DFT results

Nb4MoFe (P4/mmm) was studied in r2SCAN meta-GGA, where its shear modulus μ equals 63.5 GPa, its Young's modulus equals 171 GPa, its lateral contraction ratio ν equals 0.35, its density equals 8.77 g/cc, its bulk modulus (K) equals 189 GPa and its A^U equals 0.28.
Sr₂IrIn (Amm2, #38) was studied in r2SCAN meta-GGA, where its shear modulus μ equals 16.9 GPa, its Young's modulus equals 44.1 GPa, its lateral contraction ratio ν equals 0.30, its density equals 6.53 g/cc, its bulk modulus (K) equals 37.4 GPa and its A^U equals 0.28.
Within r2SCAN+U, FeTi(PO4)2 (P1) is found to have a shear modulus μ of 43.7 GPa, a Young's modulus of 118 GPa, a lateral contraction ratio ν of 0.35, a density of 3.32 g/cc, a bulk modulus (K) of 131 GPa and an A^U of 0.75.
Bi(BF₄)₃ (P6₃/m, #176) was studied in r2SCAN meta-GGA, where its shear modulus μ equals 13.7 GPa, its Young's modulus equals 35.3 GPa, its lateral contraction ratio ν equals 0.28, its density equals 3.91 g/cc, its bulk modulus (K) equals 23.8 GPa and its A^U equals 1.9.
Within r2SCAN meta-GGA, Pd₂Cu₅Ag (I4/mmm, #139) is found to have a shear modulus μ of 49.4 GPa, a Young's modulus of 134 GPa, a lateral contraction ratio ν of 0.36, a density of 10.1 g/cc, a bulk modulus (K) of 158 GPa and an A^U of 1.8.
Within r2SCAN meta-GGA, ordered Hf₀.₅Zr₀.₅O₂ (I4₁md, #109) is found to have a shear modulus μ of 67.0 GPa, a Young's modulus of 180 GPa, a lateral contraction ratio ν of 0.35, a density of 8.25 g/cc, a bulk modulus (K) of 187 GPa and an A^U of 5.7.
ordered Zr₀.₇₅Ti₀.₂₅Ru (Pmmm, #47) was studied in r2SCAN meta-GGA, where its shear modulus μ equals 92.8 GPa, its Young's modulus equals 241 GPa, its lateral contraction ratio ν equals 0.30, its density equals 9.06 g/cc, its bulk modulus (K) equals 198 GPa and its A^U equals 0.42.
Within r2SCAN meta-GGA, Ba3Hf2TiO9 (P-3m1) is found to have a shear modulus μ of 110 GPa, a Young's modulus of 273 GPa, a lateral contraction ratio ν of 0.24, a density of 7.64 g/cc, a bulk modulus (K) of 174 GPa and an A^U of 0.01.
Within r2SCAN meta-GGA, zirconium (Zr) (P6₃/mmc, #194) is found to have a shear modulus μ of 27.8 GPa, a Young's modulus of 75.5 GPa, a lateral contraction ratio ν of 0.36, a density of 6.42 g/cc, a bulk modulus (K) of 89.3 GPa and an A^U of 0.35. Experimentally, Zr (alpha, hcp, P63/mmc) has a Poisson's ratio of 0.34. Experimentally, Zr (hcp (alpha), P63/mmc) has a bulk modulus of 92 GPa (300 K, XRD P-V-T data). Experimentally, Zr (hcp, P63/mmc) has a shear modulus of 35 GPa and a Young's modulus of 98 GPa. Experimentally, Zr (hexagonal, P63/mmc) has a density of 6.49 g/cm³.
Within r2SCAN meta-GGA, Al₃O₃N (R3̄m, #166) is found to have a shear modulus μ of 150 GPa, a Young's modulus of 370 GPa, a lateral contraction ratio ν of 0.24, a density of 3.74 g/cc, a bulk modulus (K) of 234 GPa and an A^U of 0.75. Measurements on Al3O3N (cubic, Fd-3m) find a density of 3.78 g/cm³ (calculated from lattice parameter). Measurements on Al3O3N (spinel, Fd-3m) find a Young's modulus of 330 GPa (298 K).
BiMgIO₆ (P312, #149) was studied in r2SCAN meta-GGA, where its shear modulus μ equals 59.3 GPa, its Young's modulus equals 154 GPa, its lateral contraction ratio ν equals 0.30, its density equals 6.49 g/cc, its bulk modulus (K) equals 129 GPa and its A^U equals 0.76.
WIr₂Pt₄ (C2/m, #12) was studied in r2SCAN meta-GGA, where its shear modulus μ equals 132 GPa, its Young's modulus equals 347 GPa, its lateral contraction ratio ν equals 0.31, its density equals 21.3 g/cc, its bulk modulus (K) equals 305 GPa and its A^U equals 0.28.